DFT results

Q: What does PET-OMAD-S (machine-learned potential) give for Y6P3TeS2 (C2/m) (+1.12% shear strain between [100] and [010])?
A: The strain-induced change in total energy is 0.453 meV per atom and the shear stress is 0.584 GPa.

Task: estimate the r²SCAN+D3(BJ)-ATM result for Cs2SeF2Cl4 (I4/mmm, #139).
Answer: ε_∞ (isotropic average) 2.960, n_avg (long-wavelength limit, mean over directions) 1.720 and optical birefringence (extraordinary minus ordinary) -0.211

Task: estimate the PET-MAD-S 1.6 (machine-learned potential) result for Au2ZnGeTe4 (I-42m).
Answer: formation energy per atom -0.14 eV/atom

As measured, Ag3RbS2 (C2/m) at ambient pressure has a volume of 23.08 Å³/atom (diffraction).
Task: estimate the DFT (PBEsol) result for Ag3RbS2 (P-4m2) (at 0.5 GPa).
Answer: volume 22.3 Å3/atom

Q: What does r2SCAN meta-GGA give for InGaAlN3 (P3m1, #156) (-3% (11-20) biaxial strain, out-of-plane dimension fixed)?
A: The strain-induced change in total energy is 33.14 meV per atom and the half-trace of the in-plane stress tensor (compression negative) is -14.74 GPa.

Task: estimate the HSE06 hybrid DFT result for Al4Sb3Se (Pmm2, #25).
Answer: volume 22.4 Å3/atom

Q: What does vdW-DF-cx give for Zn3SnS2Se2 (Cmmm, #65)?
A: The density of states within about 0.2 eV of the Fermi energy is 0.167 states/eV per atom.

Task: estimate the r2SCAN meta-GGA result for BaAgSi2P3 (P2_1/m, #11).
Answer: static ε_r 15.0

Q: What does PET-OMat-S (machine-learned potential) give for Fe5W3 (R32, #155)?
A: The lowest zone-center optical phonon frequency (negative if imaginary) is 91.32 cm-1.

When unstrained CaF2 (Fm-3m) is measured, the refractive index is 1.434 (average index). When unstrained CaF2 (fluorite, Fm-3m) is measured, the electronic permittivity is 2.05 (300 K, FT-IR reflectivity and transmittance with Lorentz fit).
Q: What does r2SCAN meta-GGA give for fluorite CaF2 (under uniaxial strain of +2% in the [110] direction, other dimensions fixed)?
A: The lowest zone-center optical phonon frequency (negative if imaginary) is 238.5 cm-1, the ε_∞ (isotropic average) is 2.179 and the n_avg (long-wavelength limit, mean over directions) is 1.476.

Q: What does PET-OMat-S (machine-learned potential) give for NbTiCN (P2/m) (remark: without LO-TO splitting)?
A: The highest optical phonon frequency at Γ is 641 cm-1.

Task: estimate the HSE06 hybrid DFT result for PtTeClF (P-1, #2).
Answer: calculated band-gap energy 2.22 eV

Q: What does DFT (PBEsol) give for BeTe (P4_2/mnm, #136) (under uniaxial strain of -2% in the [110] direction)?
A: The strain-induced change in total energy is 1.531 meV per atom and the uniaxial stress (+ tensile, − compressive) is -1.032 GPa.

Task: estimate the PET-OMat-S (machine-learned potential) result for Ti6Zn4AlCd (C2/m).
Answer: formation energy per atom -0.19 eV/atom

Q: What does TM give for Hf3S2Se2Te2 (P3m1) (remark: doubtful: it includes the strain energy of another functional's geometry)?
A: The formation energy per atom is -1.29 eV/atom.

Task: estimate the DFT (PBEsol) result for Ca4Zn4SiGe3 (Imm2, #44).
Answer: density of states within about 0.4 eV of the Fermi energy 0.252 states/eV per atom, shear modulus (VRH average) 43.73 GPa, aggregate Young's modulus Y (VRH) 104.1 GPa, highest phonon frequency at q = 0 for the cell used in the calculation 320.8 cm-1, CaZnSi–CaZnGe mixing energy (P63/mmc endmembers as reference) 0.321 meV per atom and ν_VRH 0.191

Q: What does DFT (PBEsol) give for Pb3SSeTe (P3m1, #156)?
A: The shear modulus (VRH average) is 29.49 GPa, the aggregate Young's modulus Y (VRH) is 74.45 GPa, the ν_VRH is 0.262, the polycrystalline longitudinal elastic wave velocity v_l is 3.341 km/s and the S-wave velocity of the polycrystalline material is 1.896 km/s.

Task: estimate the PBEsol+DMFT result for Ir2Co4AlGa5 (I4/mmm).
Answer: maximum long-time d-shell magnetic moment in the paramagnetic phase 0.256 Bohr magnetons, largest instantaneous d-shell magnetic moment 1.363 Bohr magnetons and ratio of the quasiparticle effective mass to the band mass 1.512

Task: estimate the SCAN0 result for ordered InAs0.25Sb0.75 (P-4m2, #115).
Answer: calculated E_g^dir 0.822 eV

Q: What does vdW-DF-cx give for CaO2 (Pna2_1, #33) (-3% biaxial strain parallel to (001))?
A: The calculated E_g^dir is 3.477 eV.

Task: estimate the HSE06 hybrid DFT result for Co2AlSi2 (P-3m1, #164) (+2% biaxial strain parallel to (0001)).
Answer: calculated band-gap energy 0.00 eV

Task: estimate the HSE06 hybrid DFT result for BaSrCrTaO6 (F-43m, #216) (at 8 gigapascals) (remark: not the ground state).
Answer: lattice parameter a 7.856 Å, density 7.588 g/cc, mean distance to the closest neighbouring atom 2.127 Å, shortest O–neighbor distance in the first coordination shell 1.964 Å, largest O–ligand distance in the first coordination shell 1.964 Å and volume change -3.976 %

Q: What does DFT (PBEsol) give for Mg2Cd3Te5 (R-3m)?
A: The density of states within about 0.2 eV of the Fermi energy is 0.323 states/eV per atom.

Task: estimate the r²SCAN+D3(BJ)-ATM result for delafossite YCuO2 (R-3m, #166) (remark: without LO-TO splitting).
Answer: highest optical phonon frequency at Γ 685 cm-1

Q: What does SevenNet-l3i5 (machine-learned potential) give for Sc2NS (R-3m, #166)?
A: The volume is 14.3 Å3/atom.

Q: What does r2SCAN meta-GGA give for WRuCoIr (Pmmm, #47)?
A: The density is 16.67 g/cc, the mean distance to the closest neighbouring atom is 2.639 Å, the lattice parameter a is 3.710 Å, the b lattice parameter is 3.755 Å, the lattice constant c is 3.834 Å and the average distance from the Ir site to its 12 nearest neighbors is 2.663 Å.

Q: What does DFT (PBEsol) give for Rb2NaRhI6 (P-3m1, #164)?
A: The K_0 is 8 GPa.

Q: What does DFT (PBEsol) give for Ag4Cl3Br (I-42m) (+0.75% uniaxial strain along [001])?
A: The calculated band-gap energy is 0.99 eV.

Q: What does rVV10 give for ZrSn2S2Se4 (C2/m, #12)?
A: The formation energy per atom is -0.66 eV/atom.

Q: What does PET-OMAD-S (machine-learned potential) give for In2Al2N3Sb (C2)?
A: The K_0 is 112 GPa.

In experiments on Bi2O2S (Pnnm), a = 3.874 Å (X-ray diffraction, on the paper's own axes).
Q: What does r2SCAN meta-GGA give for Bi2O2S (Pnnm, #58) (at 12 gigapascals)?
A: The lattice parameter a is 3.728 Å, the b lattice parameter is 11.51 Å, the lattice constant c is 3.728 Å, the density is 10.01 g/cc, the mean distance to the closest neighbouring atom is 2.423 Å and the shortest S–neighbor distance in the first coordination shell is 3.087 Å.

Q: What does DFT (PBEsol) give for NbNi6Cd (P4/mmm, #123)?
A: The volume is 12.1 Å3/atom.